Simulation summary

At the LDA level, a (010)-oriented Al₂Ti surface (No. 59) (film thickness 3.7 Å) (remark: doubtful: it includes the strain energy of another functional's geometry) shows an E_surf of 1.82 J m⁻².

According to HSE06, Nb at the W position in a sheet of tungsten dioxydifluoride (25% Nb-doped) has an ionisation energy of 10.04 eV.

According to r²SCAN, a (010)-oriented SnY₄Te₄ surface (No. 12) (film thickness 8.6 Å) has an ionisation energy of 4.27 eV.

At the r²SCAN level, Se at the B position in AuNi₃YB (No. 162) (sublattice concentration 1/6) shows an a-axis lattice constant of 5.176 angstrom, a c-axis length of 7.203 angstrom, an average distance from the dopant site to its 6 nearest neighbors of 2.222 angstrom and a ΔV/V (per-atom volumes) of 3.338 %.

At the LDA level, ordered GaP₀.₂Sb₀.₈ (No. 44) (remark: doubtful: it includes the strain energy of another functional's geometry) shows a ΔEf of -0.16 eV atom⁻¹.

According to r²SCAN, TaTiCo6 (Pmm2) (remark: doubtful) has an a-axis lattice constant of 4.172 angstrom, a cell parameter along the b axis of 4.939 angstrom, a c-axis length of 4.685 angstrom, a D_calc of 10.02 g/cm3, an average distance from each atom to its closest neighbor of 2.424 angstrom and a mean bond length at the Co site for 12-fold coordination of 2.576 angstrom.

According to B1WC, Sn3SiO8 (C222) has a computed band gap of 3.25 eV.

According to HSE06, Ta3B2 (P4/mbm) has a mean density of states in a window of roughly ±0.4 eV centred on EF of 0.222 states/eV per atom.

At the PBEsol level, GaPtV (No. 107) shows a mean density of states in a window of roughly ±0.4 eV centred on EF of 0.780 states/eV per atom.

According to PBEsol, AuPdZr₄ (No. 123) has a mean density of states in a window of roughly ±0.4 eV centred on EF of 0.653 states/eV per atom, a GH of 49.36 GPa, an aggregate Young's modulus Y (VRH) of 131.9 GPa, a C11 of 206.2 GPa, a C12 of 86.56 GPa and a C13 of 117.8 GPa.

According to vdW-DF-C09, a (100)-oriented CuLaO₃ surface (No. 57) (film thickness 8.0 Å) has an E_vac − E_CBM of 4.37 eV.

According to r²SCAN, Te at the Se position (4-fold site) in InRh₄Se₈ (No. 119) (sublattice concentration 1/16) has a mean density of states in a window of roughly ±0.4 eV centred on EF of 0.467 states/eV per atom.

At the HISS level, a (101̄1)-oriented CuCo surface (No. 166) (film thickness 8.5 Å) (remark: doubtful: it includes the strain energy of another functional's geometry) shows an E_surf of 1.39 J m⁻².

At the r²SCAN+SOC level, Zr at the Nb position (3-fold site) in GaNb₃C₂ (No. 194) (sublattice concentration 1/24) shows a mean density of states in a window of roughly ±0.4 eV centred on EF of 0.306 states/eV per atom.

According to r²SCAN, TaNb3C2 (Pmc21) has a mean bond length at the Ta site for 3-fold coordination of 2.191 angstrom.

According to HSE06+D3(BJ), Si substituting for S in 1T-NbS2 (P-3m1) (2.78% Si) (remark: doubtful: the cell isn't fully relaxed) has a mean density of states in a window of roughly ±0.4 eV centred on EF of 0.277 states/eV per atom.

According to r²SCAN, Ru₂Co₃Mn (No. 38) (remark: doubtful: it includes the strain energy of another functional's geometry) has a formation energy referenced to the Amm2 phases of MnRu₅ and MnCo₅ of 178.3 meV atom⁻¹.

According to r²SCAN, a (100)-oriented CrB-type vanadium monoboride surface (film thickness 7.5 Å) has a mean density of states in a window of roughly ±0.2 eV centred on EF of 0.676 states/eV per atom.

According to r²SCAN, Ga2NAs (Pm) has an a-axis lattice constant of 6.256 angstrom, a cell parameter along the b axis of 3.587 angstrom and a c-axis length of 8.862 angstrom.

At the r²SCAN level, a (010)-oriented InAg₂Mg₈ surface (No. 44) (film thickness 7.1 Å) shows an E_surf of 0.79 J m⁻².

At the HSE06 level, a (100)-oriented uranous-uranic oxide surface (No. 65) (film thickness 10.4 Å) (remark: doubtful) shows a computed band gap of 1.24 eV. As measured, U3O8 (Amm2) has a band gap of 1.89 eV (film, UV-vis spectroscopy).

At the PET-MAD-S 1.6 (machine-learned potential) level, the (100) surface of NbPt2 (Immm) (5.6 Å film) shows an E_surf of 2.46 J m⁻².

At the r²SCAN level, germanium(IV) oxide (No. 62) (remark: doubtful: it relaxed to a cell whose proportions differ from the given one's by over 8%) shows an atomic volume of 12.0 A^3/atom. When GeO2 (P42/mnm) is measured, the volume is 9.23 Å³/atom (diffraction).

At the PBEsol level, a (101̄0)-oriented PbAgSm surface (No. 186) (film thickness 8.5 Å) shows an E_surf of 1.09 J m⁻².